Simulation summary

Crystal; Symmetry; Case; experiment; Functional; Remark; Result
aluminum-doped 4H-SiC with a doping concentration of 10^20.23 cm⁻³, grown at 1800 °C, an anion share of 1 and a hydrogen pressure of 10^−1 bar; -; -; -; VASP (PBEsol); hydrogen from H2 or its compound with the anion, whichever gives it the lower chemical potential; "log10 p (cm^-3) 19.85; log10 of the compensating charge concentration in cm⁻³ 16.17; solid solubility as log10(atoms/cm³) 20.32; dopant supersaturation -0.106 eV"
CdNpSn₂; P4/mmm; -; -; r²SCAN; -; E_f -0.35 eV per atom
Ba₂Cl₆Zn; P2₁; -; -; a hybrid's calculation of manganese's light (HSE06 ΔSCF on r2SCAN+U's structure, scaled to measurement); -; Eem(Mn²⁺) 1.92 eV
Hf₂In₂N₃Nb₂; R3̄m; -; -; r²SCAN; -; net spin moment 0.00 μ_B/atom
Bi₂Ca₃O₁₂Pb₂; R3̄; (0001) surface plane; -; band alignment in G0W0 (on r2SCAN's bands); -; "ionization energy (G0W0) 8.70 eV; electron affinity χ of the lowest-energy surface from G_0W_0 5.77 eV"
Gd2Ir6B; Fm-3m; (100) surface; -; PET-MAD, on a structure that it relaxed and DFT didn't; -; "adsorption energy of atomic nitrogen with the structure optimized and evaluated by a machine-learning potential -0.80 eV; adsorption energy of atomic oxygen with the structure optimized and evaluated by a machine-learning potential -1.16 eV; adsorption energy of N relative to that of O from a machine-learned potential (structures relaxed with the same potential) 0.36 eV"
Ga₂Ge₅Pt₃; I4/mmm; -; -; r²SCAN; -; E_f -0.25 eV per atom
MoNiP; P6̄2m; (112̄1) surface plane; -; PET-MAD (on structures that it relaxed, not DFT); -; "dissociative adsorption barrier of gas-phase CO (MLIP, on MLIP-relaxed structures) 0.00 eV; MLIP activation barrier Ea for dissociation of adsorbed CO at MLIP-optimized geometries 1.96 eV"
perovskite caesium calcium chloride; -; -; density 2.9 g/cm³; r²SCAN; -; "D_calc 2.93 g/cm^3; formation energy with respect to competing phases -17 meV per atom; atomization energy per atom 3.95 eV per atom"
Ga2SeS2; Imm2; (110) surface; -; HSE06, with the vacuum from r2SCAN+rVV10; -; "HSE06 ionisation potential (IP) for the lowest-energy facet 5.98 eV; EA (HSE06) 4.30 eV"
lithium metaarsenate; C2/c; -; -; HSE; -; theoretical Eg^dir 5.45 eV
Er5Pt3; I4/mcm; (211) surface; -; r²SCAN; -; electron work function 2.91 eV